HSEsol predicts that ZnAgSi3P5 (P1, No. 1) has an average volume per atom of 18.8 A^3/atom.
Measurements on CrI2 (Cmc21) find a volume of 33.43 Å³/atom (diffraction). r2SCAN+rVV10 predicts that CrI2 (P-31m) has an average volume per atom of 31.0 A^3/atom.
r²SCAN predicts that AgBaGe3 (I4mm, No. 107) has an average volume per atom of 23.1 A^3/atom.
r²SCAN predicts that Rh7Li7B4 (Cmmm, No. 65) has an average volume per atom of 12.3 A^3/atom.